[PBEsol] cubic PtCa3Sr (space group No. 221): compression modulus = 30 GPa
[r²SCAN] monoclinic ordered Hf0.5Zr0.5O2 (space group No. 13): compression modulus = 194 GPa
[PBEsol] Na2YScSe3S (space group Pm): compression modulus = 45 GPa
[PET-OMat-S (machine-learned potential)] monoclinic ordered In0.5Ga0.5Al2NAs2 (space group No. 8): compression modulus = 75 GPa
[AFQMC] sphalerite zinc selenide: compression modulus = 63 GPa; vs measured: bulk modulus = 62 GPa (zincblende, ultrasonic)
[MACE-MPA-0 (machine-learned potential)] YNi2Al (space group P63/mmc): compression modulus = 85 GPa
[PBEsol] cubic AgPtTi6 (space group No. 200): compression modulus = 152 GPa
[PBEsol] trigonal ZnLiCsTe2 (space group No. 156): compression modulus = 25 GPa
[MACE-MPA-0 (machine-learned potential)] tetragonal ZnNiY2C (space group No. 123): compression modulus = 83 GPa
[Stillinger-Weber (force field)] trigonal ordered Hg0.25Zn0.75S0.5Te0.5 (space group No. 156): compression modulus = 85 GPa
[PBEsol] monoclinic calcium carbide-II: compression modulus = 55 GPa; vs measured: CaC2 (CaC2-I, tetragonal, I4/mmm): bulk modulus = 62 GPa (powder, in situ high-pressure XRD)
[PBEsol] hexagonal YMg2 (space group No. 191): compression modulus = 41 GPa
[HSE06] orthorhombic ZnAuNi2 (space group No. 65): compression modulus = 164 GPa
[SevenNet-l3i5 (machine-learned potential)] monoclinic Nb2InLuO8 (space group No. 8): compression modulus = 141 GPa
[MACE-MPA-0 (machine-learned potential)] trigonal ordered Cd0.75Hg0.25BiAs (space group No. 156): compression modulus = 27 GPa
[PBEsol] monoclinic ordered Sn0.75Ge0.25S2 (space group No. 5): compression modulus = 14 GPa
[PET-OMAD-S (machine-learned potential)] orthorhombic ordered AlP0.4As0.4Sb0.2 (space group No. 44): compression modulus = 69 GPa
[PBEsol] tetragonal AlZnCa4 (space group No. 123): compression modulus = 27 GPa
[PET-OMAD-S+D3(BJ) (machine-learned potential)] cubic Nb2HfO7 (space group No. 205): compression modulus = 46 GPa
[PBEsol] orthorhombic Ir2Hf (space group No. 65): compression modulus = 270 GPa
[PET-OMat-S (machine-learned potential)] ErCoAg (space group Imma): compression modulus = 90 GPa
[PET-MAD-S 1.6 (machine-learned potential)] rhombohedral Zn7S5Te2 (space group No. 160): compression modulus = 65 GPa
[PBEsol] rhombohedral Mo3W4 (space group No. 160): compression modulus = 306 GPa
[PET-OMat-S (machine-learned potential)] tetragonal AlZnPdRh (space group No. 99): compression modulus = 158 GPa
[PET-OMat-S (machine-learned potential)] orthorhombic In2Co3B2 (space group No. 65): compression modulus = 149 GPa
[PBEsol] tetragonal ZnZr5 (space group No. 123): compression modulus = 100 GPa
[PBEsol] trigonal PdKO6Br (space group No. 149): compression modulus = 60 GPa
[PBEsol] cubic ZnCdPdSc (space group No. 216): compression modulus = 108 GPa
[PBEsol] tetragonal Nb2TaSi2 (space group No. 127): compression modulus = 212 GPa
[PET-OMAD-S (machine-learned potential)] trigonal ordered Mg0.375Cd0.125Zn0.5Te (space group No. 156): compression modulus = 41 GPa
[PET-MAD-S 1.6 (machine-learned potential)] tetragonal In2Nb (space group No. 123): compression modulus = 95 GPa
[MACE-MPA-0 (machine-learned potential)] NbRuAl (space group Cmcm): compression modulus = 171 GPa